crystal; space group; method; result; measured
Ag8Au intermetallic; I4/mmm; r2SCAN+rVV10; "shear modulus G 33 GPa; Young's modulus 91 GPa"; -
K3VO4; I-42m; r2SCAN meta-GGA; total magnetic moment per atom 0.0 μB per atom; -
wurtzite CdS; -; DD-r2SCANH with spin-orbit coupling; energy by which the lowest direct gap exceeds the band gap with the DD-r2SCANH functional 0.00 eV; -
YZnAsO(102) surface; P4/nmm; r2SCAN meta-GGA; ionization potential 3.9 eV; -
Bi2GaSe4 (bismuth gallium selenide); R-3m; optB88-vdW; ΔHf -0.4 eV/atom; -
Th5Ge4As; I4/m; r2SCAN+rVV10; bulk modulus 96 GPa; -
NaTaO3; Cmcm; r2SCAN+rVV10; ΔHf -2.9 eV/atom; NaTaO3 (orthorhombic perovskite, Pnma): formation enthalpy = -1378 kJ/mol (powder, 298 K, oxide melt solution calorimetry with thermochemical cycle)
Ba2Ge5Si3O18; P-6; r2SCAN meta-GGA; ΔHf -2.5 eV/atom; -